| crystal | symmetry | case | experimental value | method | remark | result |
|---|---|---|---|---|---|---|
| CsK2Rb2F5 | C2/m | -3% uniaxial strain along [001] | - | HSE06 hybrid DFT | - | computed band-gap energy 7.71 eV |
| PdAl2 | Fm-3m | - | - | r2SCAN meta-GGA | - | a 5.901 angstrom; ρ_calc 5.183 g/cc; mean nearest-neighbor separation 2.555 angstrom; mean separation ⟨d⟩ between aluminum and its 4 closest neighbors 2.555 angstrom |
| ZrAgZn | #187 | - | - | DFT-LDA | - | ΔH_f -0.23 eV atom⁻¹ |
| CdAl₄As₄S | #160 | ε_biax = -1% in the (101̄0) plane | - | r2SCAN meta-GGA | - | V/N 23.0 Å³ per atom |
| InAlGaP₃ | #9 | - | - | r2SCAN+D3(BJ)-ATM | - | mean clamped-ion dielectric constant 8.733; long-wavelength refractive index n_∞ averaged over polarisation directions 2.955 |
| Sc₂PdAg | #123 | - | - | vdW-DF-cx | - | ΔH_f -0.59 eV atom⁻¹ |
| scandium monotelluride (ScTe) | #187 | - | ScTe (P63/mmc): volume 24.71 Å³/atom (293 K, diffraction) | r2SCAN meta-GGA | - | V/N 25.5 Å³ per atom |
| nickel diphosphide (NiP₂) | #58 | - | - | DFT (PBEsol) | doubtful: two programs disagree under PBEsol | direction-averaged Drude plasma frequency 2.895 eV; direction-averaged ρλ 27.49 10⁻¹⁶ Ω m² |